Simulation summary

Crystal	Symmetry	System	Functional	Remark	Result	experimental value
IrNi3Si8	P4/mmm	-	MACE-MPA-0 (machine-learned potential)	without LO-TO splitting	highest optical phonon frequency at Γ 338 1/cm	-
GeSi5N8	I-4	+1% biaxial strain in the (110) plane	SevenNet-l3i5+D3(BJ) (machine-learned potential)	-	average volume per atom 10.0 Å³/atom	-
WMoSe2Te2	P-6m2	-	LAK	-	harmonic mean of the directional hole effective masses 1.008 m_0	-
Ba2ZrTiO6	P4mm	-1% uniaxial strain along [100]	HSE03	-	calculated energy gap 3.81 eV	unstrained Ba2ZrTiO6 (alloy, Pm-3m): band gap 3.3 eV (diffuse reflectance)
Ga2AlSbAs2	P3m1	-	r²SCAN	-	average volume per atom 24.9 Å³/atom	-
ordered Sn1.5Si1.5N4	P-6	-	GGA-PBEsol	-	lowest optical-branch frequency at the BZ center (negative for an imaginary mode) -125.8 1/cm; relative permittivity εr (electronic contribution, averaged over directions) 5.449; polarization-averaged long-wavelength refractive index 2.334	-
HfZrGe2O8	Cm	on the lattice of HfZrTi2O8	LDA+U	-	calculated minimum direct energy gap 3.403 eV	-
ScAlO3	R3c	-	PET-MAD-S 1.6 (machine-learned potential)	-	average volume per atom 9.8 Å³/atom	ScAlO3 (Pnma): volume 9.30 Å³/atom (293 K, diffraction)
ordered SnS0.5Se1.5	P2/m	+2.4% biaxial strain in the (001) plane	optB88-vdW	doubtful	calculated minimum direct energy gap 0.312 eV	-
LiScF4	R-3m	-	GGA-PBE	without LO-TO splitting	highest optical phonon frequency at Γ 490 1/cm	-
Co2CuAl3	C2/m	-1.2% biaxial strain in the (001) plane	GGA-PBE	-	electronic density of states near the Fermi level (within about 0.2 eV) 0.608 states/eV per atom; spin polarisation near the Fermi level -27.10 %; maximum site-projected spin moment 0.562 μB; strain energy 3.104 meV/atom; average of the two in-plane principal stresses (tension taken as positive) -3.240 GPa	-
ordered CdS0.5Se0.5	P-4m2	-	GGA-PBEsol	-	Voigt–Reuss–Hill shear modulus 14.55 GPa; modulus of elasticity (Hill average) 40.48 GPa; C11 87.81 GPa; C12 41.23 GPa; C13 57.06 GPa	-
MgI2O6	P3	+0.8% biaxial strain in the (0001) plane	PBE+D3(BJ)	-	calculated minimum direct energy gap 3.498 eV	-
theta-CuGa2	-	+4.5% biaxial strain in the (001) plane	r²SCAN	-	electronic density of states near the Fermi level (within about 0.2 eV) 0.303 states/eV per atom; average of the two in-plane principal stresses (tension taken as positive) 5.073 GPa	-
ordered Hf0.5Zr0.5O2	R-3m	at 1.5 GPa	GGA-PBEsol	-	me* 0.82 m_0	-
Pt4SSe5Te2	P3m1	-	PET-OMat-S (machine-learned potential)	doubtful: it includes the strain energy of another functional's geometry	enthalpy of formation -0.35 eV per atom	-